La3FeAl2O9 [P4/mmm, tetragonal], +2.4% biaxial strain parallel to (001) | PBEsol | volume 11.1 Å³ per atom
Si4GeSn3 [R3m], -1.6% biaxial strain in the (0001) plane | PET-MAD-S 1.6 (machine-learned potential) | volume 25.0 Å³ per atom
Ta2Ru2IrCo3 [C2/m, monoclinic], -0.75% biaxial strain parallel to (001) | PET-MAD-S 1.6 (machine-learned potential) | volume 13.2 Å³ per atom
RbNaLi2Cl6 [Pmm2, orthorhombic], at 1.5 GPa | MACE-MPA-0+D3(BJ) (machine-learned potential) | volume 22.1 Å³ per atom
In2GaAlN4 [R3m, rhombohedral] | PBE+D3(BJ) | volume 13.4 Å³ per atom
GeSi3O8 [P3, trigonal] | MACE-MPA-0+D3(BJ) (machine-learned potential) | volume 16.2 Å³ per atom
LiBeP [P4/nmm] | PBEsol | volume 12.9 Å³ per atom [experiment: volume 13.15 Å³/atom (diffraction)]
sodalite-type Cd4Al6O12S, uniaxial [111] strain of -3% | PBE | volume 15.4 Å³ per atom
La2FeScO6 [P4/mmm, tetragonal] | PBEsol | volume 12.0 Å³ per atom
rock salt calcia | r2SCAN | volume 13.9 Å³ per atom [experiment: volume 13.91 Å³/atom (diffraction)]
zinc-blende InP [F-43m], -3% uniaxial strain along [110] | PET-OMat-S (machine-learned potential) | volume 26.0 Å³ per atom [experiment: unstrained InP (F-43m): volume 25.03 Å³/atom (diffraction)]
ZnTlGaO4 [R3m, rhombohedral] | SevenNet-l3i5+D3(BJ) (machine-learned potential) | volume 12.6 Å³ per atom
zinc telluride [P63/mmc, hexagonal] | PBEsol | volume 22.9 Å³ per atom [experiment: ZnTe (F-43m): volume 28.22 Å³/atom (diffraction)]
BaPbSn2O6 [P4/mmm], at 5 GPa | PET-OMat-S (machine-learned potential) | volume 13.9 Å³ per atom
LuTiSeO6 [P312], at 12 GPa | SevenNet-l3i5 (machine-learned potential) | volume 11.1 Å³ per atom
Pb2NbRuO6 [P4/mmm] | PBE | volume 13.1 Å³ per atom